Calculated properties

C12H24N2Te2 (space group P-1, no. 2) by r2SCAN+D3(BJ)-ATM+SOC -> cell volume per atom 10.0 Å³/atom
MgTaO2 (space group C2/m, no. 12) by PBEsol (remark: doubtful: it relaxed to a cell whose proportions differ from the given one's by over 8%) -> calculated Eg 0.00 eV
cubic double perovskite Ba2LuBiO6 by HSE06 -> calculated Eg 3.60 eV
Y2Zn2Pb (space group P4/mbm, no. 127) by PBEsol (remark: without LO-TO splitting) -> maximum zone-center phonon frequency (no LO-TO splitting) 220 cm⁻¹
AgLa2O3H (space group Immm, no. 71) by HSE06 (remark: doubtful: it includes the strain energy of another functional's geometry) -> enthalpy of formation -2.05 eV/atom
In2Ga3N5 (space group R3m) by MACE-MPA-0 (machine-learned potential) -> cell volume per atom 13.4 Å³/atom
CaCoSb2 (space group P4/nmm, no. 129) by r2SCAN -> N(E) within ~0.2 eV of EF 0.496 states/eV per atom, spin polarization near the Fermi level -5.84 %, maximum local spin moment 0.987 μ_B
Ir2PtAl3 (space group Cmmm) by HISS -> calculated Eg 0.00 eV
CsKGe2Sb2 (space group P3m1, no. 156) by r2SCAN -> volumetric mass density 4.519 g cm⁻³, avg. NN distance rNN 3.027 Å, a-axis lattice constant 4.200 Å, unit-cell parameter c 13.49 Å, average of the 3 shortest interatomic distances from the Sb site 2.750 Å
SiMnSe4 (space group C2/m) by rVV10+SOC -> magnetic moment 0.46 μB per atom
Ba2CdO3 (space group I4/mmm, no. 139) by vdW-DF-C09 -> cell volume per atom 18.4 Å³/atom
Zn7S5Se2 (space group C2/m, no. 12) by mBEEF (remark: doubtful: it includes the strain energy of another functional's geometry) -> enthalpy of formation -0.45 eV/atom
TiCoNiZn (space group F-43m, no. 216) by PET-OMat-S (machine-learned potential) -> lowest zone-centre optic mode frequency (negative when imaginary) 184.8 cm⁻¹
MoIr2 (space group P6/mmm, no. 191), with the lattice vectors of MoNi2 by LDA (remark: doubtful) -> Fermi-surface average of vF 6.794 10⁵ m/s
C6F4I2 (space group P2_1/c, no. 14), (001) in-plane biaxial strain of +2% by PET-MAD-S 1.6+D3(BJ) (machine-learned potential) -> cell volume per atom 17.9 Å³/atom; vs measured: unstrained C6F4I2 (P21/c): volume = 17.39 Å³/atom (180 K, diffraction)
Mo3RuCN (space group Imm2, no. 44), uniaxial [100] strain of -1% by r2SCAN -> maximum distance from Ru to its first-shell neighbors 2.158 Å, mean strain normal to the load axis 0.292 %
C7H4F2Se (space group P2_1/m, no. 11) by rVV10 -> cell volume per atom 13.3 Å³/atom
vacancy-ordered double perovskite Cs2TeBr6 by CHGNet 0.3.0 (machine-learned potential) -> shear modulus (VRH average) 1.50 GPa, Young's modulus (Voigt–Reuss–Hill average) 4.22 GPa, elastic tensor component C11 9.20 GPa, elastic tensor component C12 6.51 GPa, elastic tensor component C44 1.62 GPa, Poisson's ratio (Hill) 0.405
LiBa4Ta3O12 (space group Im-3m, no. 229) by r2SCAN (remark: doubtful) -> hole effective mass (harmonic mean over directions) 1.710 m_e
Zr7Mo (space group P4/mmm, no. 123) by PBEsol -> cell volume per atom 21.2 Å³/atom
InSb (space group R3m), on the lattice of BiSb by PBEsol+D3(BJ) -> N(E) within ~0.2 eV of EF 0.685 states/eV per atom, Fermi-surface average of vF 9.359 10⁵ m/s
CsScMnI6 (space group P312, no. 149) by MS1 -> maximum local spin moment 4.507 μ_B
MgCd3Se3Te (space group P3m1, no. 156) by PET-OMAD-S+D3(BJ) (machine-learned potential) -> cell volume per atom 28.1 Å³/atom
C16H22N2O4S (space group P1), at 4 GPa by PBEsol+D3 -> hole effective mass (harmonic mean over directions) 0.814 m_e
In2Al7 (space group P-31m, no. 162) by SevenNet-0 (machine-learned potential) -> shear modulus (VRH average) 2.70 GPa, Young's modulus (Voigt–Reuss–Hill average) 7.96 GPa, elastic tensor component C11 54.67 GPa, elastic tensor component C12 49.82 GPa, elastic tensor component C13 54.36 GPa, elastic tensor component C33 65.84 GPa
Co7Pt (space group Fm-3m, no. 225) by PBEsol -> a-axis lattice constant 7.102 Å, volumetric mass density 11.27 g cm⁻³, avg. NN distance rNN 2.511 Å, shortest Pt–neighbor distance in the first coordination shell 2.511 Å, maximum distance from Pt to its first-shell neighbors 2.511 Å
TaMo3Se6Te2 (space group Cm, no. 8), uniaxial [100] strain of -2% by r2SCAN+D3(BJ) -> N(E) within ~0.4 eV of EF 0.337 states/eV per atom, ΔE vs. the undeformed cell 1.284 meV per atom, uniaxial tensile stress (negative in compression) -1.094 GPa
Cd8SeS3Te4 (space group C2) by Stillinger-Weber (force field) (remark: without LO-TO splitting) -> maximum zone-center phonon frequency (no LO-TO splitting) 352 cm⁻¹
BaPdBi2 (space group Cmcm, no. 63) by r2SCAN -> N(E) within ~0.2 eV of EF 0.331 states/eV per atom
NaGaSi (space group P4/nmm) by PBEsol (remark: doubtful) -> N(E) within ~0.2 eV of EF 0.128 states/eV per atom
HgCd3Zn4Te8 (space group R3m), +1.2% shear strain between [0001] and [1-100] by AK13 -> hole effective mass (harmonic mean over directions) 0.295 m_e
CuGeO3 (space group P21/c), +1.5% biaxial strain in the (001) plane by r2SCAN -> N(E) within ~0.4 eV of EF 0.463 states/eV per atom, ΔE vs. the undeformed cell 3.134 meV per atom, avg. in-plane stress (+ = tension) 3.380 GPa